YSiGeNbS$_8$ (space group I$\bar{4}$m2), (001) in-plane biaxial strain of -3% by DFT-LDA -> cell volume per atom 20 Å³/atom
Sn$_2$Cu$_3$Pd$_3$ (space group R$\bar{3}$m) by PET-MAD-S 1.6 (machine-learned potential) -> cell volume per atom 15 Å³/atom
SnTiSr$_2$O$_6$ (space group I4/m) by GGA-PBE -> cell volume per atom 13 Å³/atom
PtTiSe$_4$ (space group P2/m) by PBE+D3(BJ) -> cell volume per atom 21 Å³/atom
wurtzite InP (space group P63mc), -2% biaxial strain in the (0001) plane by GGA-PBEsol -> cell volume per atom 25 Å³/atom; vs experiment: unstrained InP (F-43m): volume = 25.03 Å³/atom (diffraction)
AlCuI$_4$ (space group P2/m), under an applied pressure of 1.5 GPa by PET-OMAD-S+D3(BJ) (machine-learned potential) -> cell volume per atom 26 Å³/atom
Zn$_4$S$_3$Se (space group P3m1), (0001) in-plane biaxial strain of +1.5% by AM05 -> cell volume per atom 21 Å³/atom
GaN (space group P$\bar{6}$m2) by r2SCAN+rVV10 -> cell volume per atom 13 Å³/atom; vs experiment: GaN (P63mc): volume = 11.52 Å³/atom (diffraction)
Pb$_2$SeTe (space group R$\bar{3}$m), (0001) in-plane biaxial strain of -0.5% by r²SCAN -> cell volume per atom 32 Å³/atom
InAu$_2$Lu (space group Fm$\bar{3}$m), (001) in-plane biaxial strain of +3% by r²SCAN -> cell volume per atom 21 Å³/atom; vs experiment: unstrained InAu2Lu (Fm-3m): volume = 19.84 Å³/atom (diffraction)
Ca$_3$SiO (space group Imma) by MACE-MPA-0 (machine-learned potential) -> cell volume per atom 22 Å³/atom; vs experiment: Ca3SiO (Pnma): volume = 20.98 Å³/atom (diffraction)
PdNi (space group P$\bar{6}$m2) by GGA-PBE -> cell volume per atom 13 Å³/atom
GaBNP (space group P3m1) by WC -> cell volume per atom 12 Å³/atom
HfSi2Ge3 (space group Cm) by GGA-PBE -> cell volume per atom 21 Å³/atom
Ba2HfNbO6 (space group P4/mmm) by GGA-PBEsol -> cell volume per atom 14 Å³/atom
NbHf$_6$C$_4$N$_3$ (space group R3m), (11$\bar{2}$0) in-plane biaxial strain of -2% by GGA-PBEsol -> cell volume per atom 11 Å³/atom
SnGe$_3$S$_2$Se$_2$ (space group Pm), (001) in-plane biaxial strain of +1.6% by optB88-vdW -> cell volume per atom 25 Å³/atom
Ta2NbCo3Ge3 (space group Ima2) by GGA-PBE -> cell volume per atom 14 Å³/atom
SiGeO$_4$ (space group Cmmm) by revPBE -> cell volume per atom 9 Å³/atom
Hf$_2$LuKO$_6$ (space group Amm2), under an applied pressure of 15 GPa by MACE-MPA-0 (machine-learned potential) -> cell volume per atom 13 Å³/atom
Pt$_3$Cs$_2$S$_2$Se$_2$ (space group Fmm2), (001) in-plane biaxial strain of +2% by GGA-PBEsol -> cell volume per atom 28 Å³/atom
In$_2$Sc$_2$YN$_5$ (space group Cm), (001) in-plane biaxial strain of -3% by MACE-MPA-0 (machine-learned potential) -> cell volume per atom 12 Å³/atom
GaAgSeTe (space group P3m1) by GGA-PBEsol -> cell volume per atom 28 Å³/atom
NbSi$_4$C$_5$ (space group P3m1) by GGA-PBEsol -> cell volume per atom 11 Å³/atom
PdCo3GeSi3 (space group R3), -1% biaxial strain in the (0001) plane by GGA-PBE -> cell volume per atom 12 Å³/atom
SiC (space group R$\bar{3}$m), uniaxial [11$\bar{2}$0] strain of -0.8% by AM05 -> cell volume per atom 11 Å³/atom; vs experiment: unstrained SiC (R3m): volume = 10.33 Å³/atom (diffraction)
AlIn$_3$NSb$_3$ (space group Pmm2) by PBE+D3(BJ) -> cell volume per atom 28 Å³/atom
Fe$_7$Mn (space group Cmmm), (010) in-plane biaxial strain of +1% by GGA-PBEsol -> cell volume per atom 11 Å³/atom
3R-WS$_2$ (space group R3m), uniaxial [11$\bar{2}$0] strain of -0.8% by MACE-MPA-0+D3(BJ) (machine-learned potential) -> cell volume per atom 18 Å³/atom; vs experiment: unstrained WS2 (R3m): volume = 17.74 Å³/atom (diffraction)
HfCuSrO$_4$ (space group I4mm), under an applied pressure of 2.5 GPa by GGA-PBEsol -> cell volume per atom 12 Å³/atom
Zr$_2$GeSiO$_8$ (space group Pmmm) by SevenNet-l3i5 (machine-learned potential) -> cell volume per atom 11 Å³/atom
rock-salt PbSe (space group Fm$\bar{3}$m), uniaxial [111] strain of -3% by DFT-LDA -> cell volume per atom 27 Å³/atom; vs experiment: unstrained PbSe (Fm-3m): volume = 28.45 Å³/atom (120 K, diffraction)